formula & symmetry & case & theory & remark & result & expt. \\
\hline
erbium digermanate & Fd-3m & - & r2SCAN, without spin-orbit coupling, over all directions & - & CBM effective mass 0.35 m_0 & - \\
stumpflite (PtSb) & - & - & r2SCAN & - & average volume per atom 20.9 Å³/atom & volume = 20.10 Å³/atom (diffraction) \\
Lu$_2$TiO$_5$ & Cmcm & - & HSE06 & - & theoretical energy band gap 4.87 eV & - \\
YCuGe & P6$_3$/mmc & - & r2SCAN & - & density 6.51 g/cc; E$_{compound}$ − E$_{competing}$ phases -61 meV/atom; atomisation energy per atom 4.74 eV per atom; DOS at the Fermi level 0.31 per eV per atom & - \\
CdZn$_4$Se$_5$ & I-4m2 & - & r2SCAN & - & donor level depth E$_C$ − E$_D$ (hydrogenic model) 18.3 meV; a$_B$* of a hydrogen-like donor 40.4 Å; ε$_{static}$ (point-charge screening) 9.7 & - \\
SrSmCoO₄ (110) surface & I4mm & - & r2SCAN+U & - & E$_{ads}$(H) on an anion -1.86 eV & - \\
chalcopyrite magnesium germanium diphosphide & - & - & HSE06 & - & theoretical direct gap E$_g$^dir 2.11 eV; theoretical band gap including spin-orbit coupling 2.10 eV & MgGeP2 (sphalerite, F-43m): band gap = 2.0 eV \\
Cd$_3$BeS$_4$ & Pmn2$_1$ & - & r2SCAN & - & enthalpy of formation -0.89 eV per atom & - \\
Mn$_3$Ru$_2$Si$_3$ & P6$_3$/mcm & (0001) face & r2SCAN & - & electron work function 4.01 eV & - \\
LiNd(SeO$_4$)$_2$ & P-1 & - & HSE06 & 4f levels left out & theoretical energy band gap 5.81 eV & - \\
Cs$_3$Sr$_2$F$_7$ & I4/mmm & - & r2SCAN+U, at the ground state's structure & - & estimated depth of the Ce³⁺ 5d level below the conduction band edge 0.77 eV & - \\
Rh$_3$InSnSe$_2$ & R-3m & (0001) face & the study of adsorption in HSE06+D4 (starting from r2SCAN+rVV10's structures) & - & HSE06-D4 E$_{ad}$ of H -0.78 eV & - \\
Cu5Sn2S7 & C2 & (421) surface & r2SCAN & - & r2SCAN molecular adsorption energy of H$_2$O -1.17 eV & - \\
NdMgGa & P-62m & - & r2SCAN & - & enthalpy of formation -0.56 eV per atom & - \\
Ti$_5$Te$_4$ & I4/m & (110) face & r2SCAN & - & r2SCAN molecular adsorption energy of NH$_3$ -1.07 eV & - \\
HfZnAl & Imma & - & PBEsol & - & average volume per atom 16.3 Å³/atom & - \\